Simulation summary

ScTiFe4 in F-43m | HSE12s (remark: doubtful) | total magnetic moment per atom 1.20 μ_B/atom
AgAlSiS4 in I-4, -0.5% (001) biaxial strain | r2SCAN | elastic strain energy 0.128 meV per atom | avg. in-plane stress (+ = tension) -0.198 GPa
TaVGa in Imma | r2SCAN | electronic density of states near the Fermi level (within about 0.2 eV) 0.673 states/eV per atom
Ba2AgAu4As3 in P-4m2 | r2SCAN | calculated energy gap 0.00 eV
PNO in Cc | evGW0@r2SCAN | calculated smallest valence-to-conduction band gap at the same k-point 8.616 eV
HfO2 in P42/nmc, at 2.5 GPa | PET-OMat-S+D3(BJ) (machine-learned potential) | volume 10.9 A^3/atom [experiment: HfO2 (P21/c) at ambient pressure: volume = 11.53 Å³/atom (diffraction)]
TaRu4Al3 in P4/mmm | HSE06 | calculated energy gap 0.00 eV
YScIn2N4 in R3m | PBEsol | static εr 44.9
ZrWSe2Te2 in P-6m2 | r2SCAN+rVV10 | volume 24.6 A^3/atom
Co3IrSb4Te4 in R3 | LDA+U | calculated energy gap 0.23 eV
Y4SiGeS2 in I-4m2 | PET-OMat-S (machine-learned potential) (remark: without LO-TO splitting) | maximum zone-center phonon frequency (no LO-TO splitting) 285 cm^-1
SnGeSi6 in Pmm2, +4.5% shear strain between [010] and [001] | r2SCAN | elastic strain energy 9.672 meV per atom | shearing stress (τ) 3.123 GPa
La2Ag3NiAl2 in P3m1, on the lattice of La2Pd3NiAl2 | LDA | electronic density of states near the Fermi level (within about 0.2 eV) 0.812 states/eV per atom
Ca2Zn2S3Se in Pm | r2SCAN+D4 | hole conductivity effective mass (directional harmonic mean) 0.608 m_0
Sr2HfTe4 in Pbam | RS-DDH+SOC | calculated smallest valence-to-conduction band gap at the same k-point 0.929 eV
V2MoO8 in Cmm2 | MGGAC | calculated smallest valence-to-conduction band gap at the same k-point 1.825 eV